LiTiRhSi in F-43m by PET-OMAD-S (machine-learned potential) => atomic volume 13.0 Å3/atom
delafossite CuAlO2 in No. 166 by rigid-ion Morse (force field) => atomic volume 9.8 Å3/atom [experiment: volume 10.04 Å³/atom (diffraction)]
ordered HfIn0.5Al0.5 in No. 119 by DFT (r2SCAN) => calculated density 10.17 g/cc, average nearest-neighbour interatomic distance 2.921 Å, cell parameter a 4.131 Å, cell length c 9.545 Å, mean distance d_avg of the 12 nearest atoms from the Hf site 3.078 Å
CSi7 in No. 146 by DFT (r2SCAN) => calculated density 2.730 g/cc, average nearest-neighbour interatomic distance 2.092 Å, cell parameter a 8.827 Å, cell length c 5.643 Å, mean distance d_avg of the 4 nearest atoms from the C site 1.980 Å
TiPt2S3Se3 in No. 156 by vdW-DF3-opt2 => atomic volume 19.8 Å3/atom
Pb7Se5Te2 in R-3m by r2SCAN0+SOC => calculated E_g 0.75 eV
CsSnH2Br in No. 8 by DFT (LDA) => ΔH_f -0.61 eV per atom
Ga4SbAs3 in Cm by DFT (r2SCAN) => ω_max(Γ) of the simulation cell 256.9 1/cm, formation energy referenced to the P63mc phases of GaAs and GaSb 29.75 meV per atom
ordered Cd0.5Hg0.5S0.875Se0.125 in No. 156 by PET-OMAD-S (machine-learned potential) => single-crystal elastic constant C44 12.13 GPa, Poisson's ratio ν_H in the Hill approximation 0.384, aggregate compressional wave velocity V_P 3.498 km/s, aggregate shear-wave velocity V_S 1.521 km/s, Debye characteristic temperature from elastic data 173.9 K
Mg2AgAlSe4 in I-42m, +2.4% biaxial strain in the (001) plane, other dimensions held by BEEF-vdW => elastic strain energy 8.934 meV per atom, half-trace of the in-plane stress tensor (compression negative) 2.163 GPa
ordered Sr0.5Ca0.5S2 in No. 13 by SevenNet-0 (machine-learned potential) => softest optical mode frequency at q = 0 (negative if unstable) 37.68 1/cm
Rb4HCl3 in No. 65, at 2 GPa by PBEsol+D3(BJ) => calculated minimum direct band gap 4.016 eV
CuAgSn in R-3m by PET-MAD-S 1.6 (machine-learned potential) (remark: without LO-TO splitting) => highest-frequency Γ mode without LO–TO splitting 195 1/cm
2H-WSe2 by r2SCAN+D3(BJ) (remark: without LO-TO splitting) => highest-frequency Γ mode without LO–TO splitting 311 1/cm [experiment: highest zone-centre phonon 310 cm⁻¹ (resonant Raman scattering)]
Mo2Cr3Fe in No. 166, uniaxial strain ∥ [11-20]: +3%, transverse dimensions constant by hybrid DFT (HSE06) => near-Fermi-level density of states (DOS, window half-width ≈ 0.2 eV) 0.700 states/eV per atom, elastic strain energy 14.96 meV per atom, tension-positive uniaxial stress 12.54 GPa
Cu3Sn in No. 194, +1.5% biaxial strain parallel to (11-20) by PET-MAD-S 1.6 (machine-learned potential) (remark: without LO-TO splitting) => highest-frequency Γ mode without LO–TO splitting 205 1/cm